Compound, Symmetry, Functional, E_g^dir (evGW₀) [eV], expt.
Mg2ScSbO6, R3, evGW0 from r2SCAN, 6.93, -
MgS2O7, P-1, evGW0 from r2SCAN, 10.62, -
xenotime yttrium phosphate, I4_1/amd, evGW0 from r2SCAN, 9.64, "optical gap = 8.55 eV (powder, 7 K, exciton peak in VUV luminescence excitation spectrum)"